First-principles data

1. Sr7CaSn8F48 (strontium calcium tin fluoride) in Fm-3m: r2SCAN0 theoretical density 3.19 g cm⁻³, formation energy with respect to competing phases 9 meV per atom
2. LaIn2 in Imma, (112) surface: r²SCAN E_surf 0.8 J/m2
3. SrO2 (strontium oxide) in I4/mmm, temperature: 300: self-consistent phonons (a learned potential corrected by r2SCAN, on DFT's structure as the potential relaxed it when warm) lowest static mode wavenumber in the superlattice at 300 K from SCPH using an r2SCAN-corrected machine-learned force field 59 cm-1, static ω of the softest cell-doubling phonon (T = 300 K, SCPH, r²SCAN-corrected ML potential) 62 cm-1, lowest static optical phonon frequency at Γ (SCPH, r²SCAN-corrected potential, 300 K) 110 cm-1, anharmonicity score σ^A with quantum zero-point fluctuations at 300 K from SCPH using an r2SCAN-corrected machine-learned potential 0.39, volume at 300 K from SCPH with an r2SCAN-corrected machine-learned potential 14.25 Å³ per atom, vibrational free energy at 300 K from SCPH with an r2SCAN-corrected potential 9.5 meV per atom; vs measured: volume = 13.76 Å³/atom (diffraction)
4. In3AlO6 in R-3, interstitial Ni: the study of a defect (r2SCAN, against HSE06's band edges) defect formation energy E_f (EF at midgap, most favorable chemical potentials) 0.49 eV, ΔEf of the interstitial (EF at mid-gap, μ of the pure element) 0.49 eV
5. LiY(SeO4)2 in I-4: PBE0 calculated Eg 6.6 eV
6. NaCeMo2O8 in I-4: r2SCAN+U (remark: the magnetic order is undecided) total magnetic moment per atom 0.1 μB per atom
7. ε-Ag2V4O11 in C2/m: r2SCAN+rVV10 volume 12 Å³ per atom; vs measured: volume = 12.13 Å³/atom (diffraction)
8. La7ScTa8O8N16 (01-1) surface in P1: r²SCAN E_surf 1.5 J/m2
9. CdZnSi2As4 in I-4, Ag on Cd's site: r2SCAN, against HSE06's band edges acceptor CTL w.r.t. VBM 0.37 eV, depth of the defect's deepest level from the nearer band edge 0.37 eV
10. Sc3Pb in I4/mmm: r²SCAN total magnetic moment per atom 0.0 μB per atom
11. BaCaNi3Ge2 (barium calcium nickel germanide) in Pmma: r²SCAN total magnetic moment per atom 0.0 μB per atom
12. Sc3SbTe2 (105) surface in Immm: r2SCAN+rVV10 E_surf 0.7 J/m2